{"formula": "PNO", "sg": "I2₁2₁2₁", "case": "uniaxially strained by -1.6% along [100]", "xc": "r2SCAN", "cell volume per atom [A^3/atom]": 12.2}
{"formula": "Te", "sg": "R3̄", "case": "at 1 GPa", "xc": "r2SCAN", "cell volume per atom [A^3/atom]": 34.6, "observed": "Te (P3121) at ambient pressure: volume = 34.00 Å³/atom (diffraction)"}
{"formula": "InAl₃O₆", "sg": "Cm", "xc": "SOGGA", "cell volume per atom [A^3/atom]": 10.5}
{"formula": "Nb₂Co", "sg": "I4/mcm", "case": "(110) biaxial strain, ε = -3%", "xc": "PBEsol", "cell volume per atom [A^3/atom]": 14.7}
{"formula": "LaAlTa₂O₈", "sg": "Imm2", "xc": "HSE06", "cell volume per atom [A^3/atom]": 13.1}
{"formula": "RbCd₂BO₃BrCl", "sg": "R3", "xc": "optB86b-vdW", "cell volume per atom [A^3/atom]": 26.1}
{"formula": "NaIrSSe", "sg": "R3m", "xc": "r2SCAN", "cell volume per atom [A^3/atom]": 19.4}
{"formula": "BaIn2Sb", "sg": "P4mm", "xc": "HISS", "cell volume per atom [A^3/atom]": 33.8}
{"formula": "hexagonal-diamond Ge", "sg": "P6₃/mmc", "case": "uniaxially strained by +1% along [11̄00]", "xc": "PBEsol", "cell volume per atom [A^3/atom]": 23.1, "observed": "unstrained Ge (Fd-3m): volume = 22.64 Å³/atom (298 K, diffraction)"}
{"formula": "SnGe₄C₇", "sg": "P3m1", "xc": "PBEsol", "cell volume per atom [A^3/atom]": 11.3}
{"formula": "GeIBr₂", "sg": "C2/m", "case": "at 4 GPa", "xc": "rVV10", "cell volume per atom [A^3/atom]": 30.3}
{"formula": "Cu3Au-type VIr₃", "xc": "WC", "cell volume per atom [A^3/atom]": 13.8, "observed": "volume = 13.85 Å³/atom (diffraction)"}
{"formula": "hexagonal perovskite CsMgCl₃", "xc": "PET-OMAD-S+D3(BJ) (machine-learned potential)", "cell volume per atom [A^3/atom]": 25.7}
{"formula": "Cu₂SiSe₃", "sg": "Imm2", "case": "at 0.5 GPa", "xc": "PET-OMat-S (machine-learned potential)", "cell volume per atom [A^3/atom]": 21.2}
{"formula": "CsLiZnSe2", "sg": "I-4m2", "xc": "PBEsol", "cell volume per atom [A^3/atom]": 24.9}
{"formula": "Sr₃NF₃", "sg": "P2₁/m", "xc": "HISS+SOC", "cell volume per atom [A^3/atom]": 18.5}
{"formula": "AgAl₂O₃I", "sg": "Cm", "xc": "PBEsol", "cell volume per atom [A^3/atom]": 15.6}
{"formula": "Ti2InN", "sg": "R-3m", "xc": "SOGGA", "cell volume per atom [A^3/atom]": 14.0}
{"formula": "Ti₃Mo₂Al", "sg": "P4/mmm", "xc": "r2SCAN+SOC", "cell volume per atom [A^3/atom]": 16.0}
{"formula": "GaInBi2", "sg": "R3m", "xc": "PBEsol", "cell volume per atom [A^3/atom]": 34.8}
{"formula": "Pt₂AlGe", "sg": "Pmc2₁", "xc": "PBEsol", "cell volume per atom [A^3/atom]": 15.8}
{"formula": "MgAuGa", "sg": "F4̄3m", "xc": "PBEsol", "cell volume per atom [A^3/atom]": 19.7, "observed": "MgAuGa (P-62m): volume = 17.62 Å³/atom (296 K, diffraction)"}
{"formula": "Rb₄LiH₅", "sg": "R3̄m", "xc": "PBEsol", "cell volume per atom [A^3/atom]": 22.1}
{"formula": "In₃AlAs₄", "sg": "P4̄m2", "xc": "PBEsol", "cell volume per atom [A^3/atom]": 26.7}
{"formula": "RbAsS₂", "sg": "Cc", "case": "(010) biaxial strain, ε = -1%", "xc": "r2SCAN", "cell volume per atom [A^3/atom]": 31.8}
{"formula": "Ta", "sg": "Im-3m", "xc": "r2SCAN", "cell volume per atom [A^3/atom]": 18.0, "observed": "volume = 18.06 Å³/atom (diffraction)"}
{"formula": "HfFeNiSi₂", "sg": "I4̄m2", "case": "uniaxially strained by -0.8% along [001]", "xc": "PBEsol", "cell volume per atom [A^3/atom]": 13.1}
{"formula": "Ta2Si3C4Ge", "sg": "I-4m2", "xc": "HSE06", "cell volume per atom [A^3/atom]": 13.6}
{"formula": "Cs₂ZrBr₆", "sg": "P3̄m1", "xc": "r2SCAN+rVV10", "cell volume per atom [A^3/atom]": 34.5}
{"formula": "W₂IrPt", "sg": "Pmmm", "xc": "OFR2", "cell volume per atom [A^3/atom]": 15.0}
{"formula": "HfGaAl", "sg": "Imma", "xc": "HISS", "cell volume per atom [A^3/atom]": 16.7}
{"formula": "SrTl₂P₂", "sg": "P6₃/mmc", "xc": "optPBE-vdW", "cell volume per atom [A^3/atom]": 29.1}